- K2SnF6 (P-31m): AM05 computed direct band gap 5.702 eV
- Al6NP2As3 (P3m1, trigonal): r2SCAN computed direct band gap 0.525 eV
- Ga3PAs2 (Imm2, orthorhombic): HISS computed direct band gap 2.212 eV
- SrSnF6 (R-3, rhombohedral): r2SCAN0 computed direct band gap 9.565 eV
- In2BiSbS2 (Cm, monoclinic), uniaxially strained by -3% along [010], zero transverse strain: r2SCAN+rVV10 computed direct band gap 0.989 eV
- Ba2Nb2O7 (C2/m, monoclinic), uniaxial strain ε = +3% along [010]: DD-RSH-CAM computed direct band gap 7.703 eV
- RbNaMg2Bi2 (P4mm, tetragonal): HSE06 computed direct band gap 0.699 eV
- MgZnO2 (Pmmn), -0.75% biaxial strain in the (100) plane: HSE06 computed direct band gap 4.874 eV [experiment: MgZnO2 (alloy, P63mc): band gap = 4.5 eV (film)]